Computed values

Within DFT (PBEsol), AgCuMn2Sb2 in P-4m2 (+1.5% biaxial strain in the (001) plane, other dimensions held) is found to have an average DOS within approximately ±0.2 eV of the Fermi level of 0.537 states/eV per atom, a largest atomic spin magnetic moment of 3.630 μB, a strain energy of 3.251 meV per atom and an avg. in-plane stress (+ = tension) of 2.064 GPa.
HfSe2 in P42/nmc (at 2 GPa) was studied in r2SCAN meta-GGA, where its theoretical direct band gap equals 0.553 eV. Measurements on HfSe2 (1T, P-3m1) at ambient pressure find a smallest direct gap of 2.02 eV (reflectivity).
AsS3Tl3 in R3m (-1% isotropic strain within the (11-20) plane) was studied in DFT (PBEsol), where its theoretical direct band gap equals 0.650 eV.
Within DFT-LDA, Ir11Ni in P-6m2 is found to have an average DOS within approximately ±0.4 eV of the Fermi level of 1.299 states/eV per atom.
Hg3Rb5 in P3m1 was studied in DFT (PBE), where its average DOS within approximately ±0.2 eV of the Fermi level equals 0.657 states/eV per atom.
Br6Rb2Se in Fm-3m was studied in DFT-LDA (remark: doubtful: it includes the strain energy of another functional's geometry), where its formation energy per atom equals -1.25 eV per atom.
CsPbIClBr in Pmmm was studied in PET-MAD-S 1.6 (machine-learned potential), where its formation energy per atom equals -1.56 eV per atom.
Within DFT-LDA, AlGaN2 in R3m (+3% isotropic strain within the (0001) plane) (remark: without LO-TO splitting) is found to have a highest Γ-point phonon frequency of 704 cm-1.
Within DFT (PBE), GeHfO8SiZr in I-4 (under uniaxial strain of +0.75% in the [100] direction) is found to have a V/N of 10.3 A^3/atom.
S5TaV in Pmm2 (under an applied pressure of 9 GPa) was studied in DFT (PBE), where its average DOS within approximately ±0.4 eV of the Fermi level equals 0.551 states/eV per atom, its DOS spin polarization near E_F equals 4.07 % and its largest atomic spin magnetic moment equals 0.232 μB.
Cd2STe in R3m was studied in MACE-MPA-0 (machine-learned potential), where its V/N equals 31.3 A^3/atom.
Al6As2PSb3 in Cm (under +2.25% shear between [100] and [010]) was studied in DFT (PBEsol), where its average nearest-neighbor distance ⟨d_NN⟩ equals 2.479 Å, its minimum first-shell coordination distance d_min of P equals 2.386 Å and its longest P–X distance (X = first-shell neighbor) equals 2.459 Å.
RbVMnO6 in Imma was studied in PET-OMat-S (machine-learned potential), where its V/N equals 13.8 A^3/atom.
YSc4In2N7 in R3m (-3% biaxial strain in the (11-20) plane) was studied in PET-OMAD-S (machine-learned potential), where its V/N equals 11.5 A^3/atom.
Within AM05, C3NbW2 in Immm is found to have an average DOS within approximately ±0.2 eV of the Fermi level of 0.450 states/eV per atom.
CNV2 in P-3m1 (spin-restricted) was studied in DFT-LDA, where its average DOS within approximately ±0.4 eV of the Fermi level equals 0.739 states/eV per atom.